We ran r2SCAN+D3(BJ)-ATM on Ca3P2O8 (C2/m) (remark: without LO-TO splitting) and found that its maximum zone-center phonon frequency (no LO-TO splitting) is 1102 1/cm. When Ca3P2O8 (R-3m) is measured, the highest zone-centre phonon is 1095 cm⁻¹ (powder, Raman).

When AgIrS2 (P-3m1, No. 164) is calculated with PET-OMAD-S (machine-learned potential) (remark: without LO-TO splitting), the maximum zone-center phonon frequency (no LO-TO splitting) is 316 1/cm.

When magnesium metastannate (Pm-3m, No. 221) is calculated with DFT (PBEsol) (remark: without LO-TO splitting), the maximum zone-center phonon frequency (no LO-TO splitting) is 783 1/cm.

We ran DFT (PBEsol) on CrB-type scandium monosilicide (-1% uniaxial strain parallel to [010]) (remark: without LO-TO splitting) and found that its maximum zone-center phonon frequency (no LO-TO splitting) is 402 1/cm.

We ran DFT (PBEsol) on EuSi2 (P6/mmm) (remark: not the ground state; doubtful: differences from other cells or methods may come from unequal k-meshes, smearings or other settings; without LO-TO splitting) and found that its maximum zone-center phonon frequency (no LO-TO splitting) is 431 1/cm.

We ran DFT (PBEsol) on Mg3Y3RhSi2 (P-62m) (remark: without LO-TO splitting) and found that its maximum zone-center phonon frequency (no LO-TO splitting) is 311 1/cm.

We ran DFT (r2SCAN) on La4Pd2Zn2BC (I4/mmm) (+1.2% uniaxial strain along [100]) (remark: without LO-TO splitting) and found that its maximum zone-center phonon frequency (no LO-TO splitting) is 801 1/cm.

We ran r2SCAN+D3(BJ) on BiSe2S3F (P1) (remark: without LO-TO splitting) and found that its maximum zone-center phonon frequency (no LO-TO splitting) is 450 1/cm.

When Cs3Au2Cl (Immm, No. 71) is calculated with hybrid DFT (HSE06) (remark: without LO-TO splitting), the maximum zone-center phonon frequency (no LO-TO splitting) is 101 1/cm.

We ran DFT (r2SCAN) on ZnCd3S2Te2 (Cm, No. 8) (remark: without LO-TO splitting) and found that its maximum zone-center phonon frequency (no LO-TO splitting) is 296 1/cm.

We ran PET-OMat-S (machine-learned potential) on Zr4TiGa (P4/mmm, No. 123) (remark: without LO-TO splitting) and found that its maximum zone-center phonon frequency (no LO-TO splitting) is 211 1/cm.

When SrFeCoSi2 (I-4m2) (+0.75% biaxial strain in the (001) plane) is calculated with DFT (r2SCAN) (remark: without LO-TO splitting), the maximum zone-center phonon frequency (no LO-TO splitting) is 417 1/cm.

When NaBVO4 (I-4) is calculated with DFT (PBEsol) (remark: without LO-TO splitting), the maximum zone-center phonon frequency (no LO-TO splitting) is 946 1/cm.

We ran PET-OMat-S (machine-learned potential) on Co2Fe (C2/c, No. 15) (remark: without LO-TO splitting) and found that its maximum zone-center phonon frequency (no LO-TO splitting) is 284 1/cm.

When MnCo3 (Pm-3m, No. 221) is calculated with DFT (r2SCAN) (remark: without LO-TO splitting), the maximum zone-center phonon frequency (no LO-TO splitting) is 309 1/cm.

We ran DFT (PBEsol) on Zr2PdSb3 (P-4m2, No. 115) (remark: without LO-TO splitting) and found that its maximum zone-center phonon frequency (no LO-TO splitting) is 197 1/cm.

When W5Al (P4/mmm, No. 123) is calculated with DFT (r2SCAN) (remark: without LO-TO splitting), the maximum zone-center phonon frequency (no LO-TO splitting) is 329 1/cm.

When InGa2As2Sb (P3m1, No. 156) is calculated with DFT (r2SCAN) (remark: without LO-TO splitting), the maximum zone-center phonon frequency (no LO-TO splitting) is 246 1/cm.

We ran DFT (r2SCAN) on ZrTi3N2 (Imma, No. 74) (4 GPa) (remark: without LO-TO splitting) and found that its maximum zone-center phonon frequency (no LO-TO splitting) is 643 1/cm.

We ran optB86b-vdW+U on MgMn2O8 (P-3m1, No. 164) (remark: without LO-TO splitting) and found that its maximum zone-center phonon frequency (no LO-TO splitting) is 1005 1/cm.

We ran HSE12s on Sr2Zn2Al (Immm, No. 71) (remark: without LO-TO splitting) and found that its maximum zone-center phonon frequency (no LO-TO splitting) is 265 1/cm.

We ran DFT (PBEsol) on Ru2Rh4In5Ga (I4mm, No. 107) (remark: without LO-TO splitting) and found that its maximum zone-center phonon frequency (no LO-TO splitting) is 233 1/cm.

We ran DFT (PBEsol) on ZnNi2Ga (Fm-3m, No. 225) (remark: without LO-TO splitting) and found that its maximum zone-center phonon frequency (no LO-TO splitting) is 235 1/cm.

We ran PET-OMAD-S (machine-learned potential) on Zr4GaGeC2 (P-6m2, No. 187) (remark: without LO-TO splitting) and found that its maximum zone-center phonon frequency (no LO-TO splitting) is 580 1/cm.